First-principles data

| Crystal | Space group | Case | Method | Result | lab value |
|---|---|---|---|---|---|
| Cs2AgYCl6 | Fm-3m | - | GLLB-SC | average electron effective mass 0.50 mₑ | - |
| rock salt RbH | - | (001) biaxial strain, ε = -2% | DFT-PBEsol | calculated E$_{g}$ (direct) 2.650 eV | unstrained RbH (Fm-3m): band gap = 4.91 eV (powder, optical transmission) |